r2SCAN+D3(BJ) run on tellurium dioxide (space group No. 26) (remark: without LO-TO splitting) finished: highest phonon wavenumber at q = 0 (without LO–TO splitting) = 809 cm⁻¹; vs observed: TeO2 (alpha-TeO2 tetragonal, P41212): highest zone-centre phonon = 784 cm⁻¹ (single crystal, polarized Raman)
LDA run on antiperovskite La3InO (space group Pm-3m) finished: E_form = -1.62 eV/atom
MS1 run on NaLiPd3O4 (space group Imm2) finished: calculated electronic band gap = 0.64 eV
LDA run on α-GeSe (space group Pnma), -0.5% uniaxial strain along [010] (remark: without LO-TO splitting) finished: highest phonon wavenumber at q = 0 (without LO–TO splitting) = 219 cm⁻¹; vs observed: unstrained GeSe (gamma, hexagonal layered, P63mc): highest zone-centre phonon = 269 cm⁻¹ (Raman spectroscopy)
PET-OMat-S (machine-learned potential) run on molybdenum diphosphide (space group No. 12) finished: bulk modulus = 164 GPa; vs observed: MoP2 (Cmc21): bulk modulus = 238 GPa (equation-of-state fit to compression data)
MACE-MPA-0 (machine-learned potential) run on Nb5V (space group No. 65), at 7.5 GPa finished: cell volume per atom = 16.8 Å3/atom
LDA+U run on MoSrS4 (space group No. 88) finished: cell volume per atom = 24.1 Å3/atom
PET-OMAD-S (machine-learned potential) run on NbAu3SeTe3 (space group No. 160) finished: frequency of the lowest Γ-point optical mode (negative values denote imaginary frequencies) = 33.13 cm⁻¹
PBEsol run on AlCuSiSe4 (space group No. 82) finished: bulk modulus = 44 GPa
r2SCAN run on CdZn4S2Te3 (space group Cm) finished: E_form = -0.69 eV/atom
GW (G₀W₀@HSE06) run on AlN (space group F-43m), +1.5% uniaxial strain along [111] finished: calculated smallest direct gap = 6.321 eV; vs observed: AlN (F-43m): smallest direct gap = 5.93 eV (film, spectroscopic ellipsometry)
HSE06 run on TiZr2HfO8 (space group No. 6), at 1.5 GPa finished: calculated electronic band gap = 5.00 eV
vdW-DF-C09 run on Hf2VS3Se3 (space group P3m1) finished: net magnetic moment μ = 0.12 μB/atom
SevenNet-l3i5+D3(BJ) (machine-learned potential) run on InZn3YO6 (space group No. 160) finished: C44 = 37.14 GPa, Hill-averaged Poisson ratio = 0.351, polycrystalline P-wave velocity = 5.621 km s⁻¹, shear sound speed (polycrystalline) = 2.690 km s⁻¹, Debye temperature from elastic constants = 377.6 K
rev-vdW-DF2 run on CdI2-type silicon disulfide, uniaxial strain ε = +0.5% along [11-20] finished: frequency of the lowest Γ-point optical mode (negative values denote imaginary frequencies) = 228.1 cm⁻¹, average κL at 300 K = 21.78 W m-1 K-1, κL perpendicular to c at 300 K = 31.25 W m-1 K-1, κL,c(300 K) = 2.850 W m-1 K-1, isotropic average of the lattice thermal conductivity tensor at 300 K in the absence of isotopic disorder = 22.06 W m-1 K-1
vdW-DF2 run on W2Ta5 (space group No. 166) finished: density of states within about 0.2 eV of the Fermi energy = 1.075 states/eV per atom
optB86b-vdW run on ZnSnSeTe (space group No. 31) finished: calculated smallest direct gap = 0.903 eV
WC run on PtCu2Ni (space group No. 123), using the NiCu2In cell parameters finished: net magnetic moment μ = 0.04 μB/atom
optB88-vdW run on GaZn2LiS4 (space group No. 121) finished: Debye temperature from elastic constants = 349.4 K
HSE06+D3(BJ) run on arsenic triselenide (space group No. 12), +3% [100] uniaxial strain, lateral dimensions fixed (remark: without LO-TO splitting) finished: highest phonon wavenumber at q = 0 (without LO–TO splitting) = 263 cm⁻¹
r2SCAN run on AlCdPS (space group No. 160) finished: cell volume per atom = 22.5 Å3/atom
HSE06 run on TaIr2Cu (space group I4/mmm), -1.6% biaxial strain in the (001) plane finished: frequency of the lowest Γ-point optical mode (negative values denote imaginary frequencies) = 133.1 cm⁻¹
r2SCAN+D3(BJ) run on Ga2In2STe3 (space group No. 6) finished: average distance d_avg from Te to the 3 nearest atoms = 2.744 Å
EAM (force field) run on CoPd7 (space group No. 225) finished: cell volume per atom = 14.3 Å3/atom
r2SCAN run on BaKSF (space group No. 129) finished: frequency of the lowest Γ-point optical mode (negative values denote imaginary frequencies) = 46.47 cm⁻¹, mean high-frequency relative permittivity = 3.397, directionally averaged long-wavelength refractive index = 1.843, refractive index difference ne − no = -0.063
LDA run on Ga2S2Se (space group No. 9), (001) biaxial strain, ε∥ = -3%, ε⊥ = 0 finished: calculated smallest direct gap = 1.560 eV
PBEsol+D3 run on Hg4ZnBeSe4Te2 (space group No. 8), at 4 GPa finished: calculated electronic band gap = 0.00 eV
LDA run on Cu2YBiO6 (space group R3) finished: net magnetic moment μ = 0.00 μB/atom
PET-MAD-S 1.6 (machine-learned potential) run on In5P2Sb3 (space group No. 119) finished: Voigt–Reuss–Hill shear modulus = 23.27 GPa, E_VRH = 60.48 GPa, C11 = 86.63 GPa, C12 = 23.99 GPa, C13 = 39.97 GPa, C33 = 71.42 GPa
MACE-MPA-0 (machine-learned potential) run on MgCa5Se6 (space group No. 8) finished: cell volume per atom = 34.6 Å3/atom
PBEsol run on ZnBeMgSe3 (space group No. 156) finished: static εr = 8.8
HSE06+D3(BJ) run on PbLu2I2 (space group No. 166) finished: cell volume per atom = 32.4 Å3/atom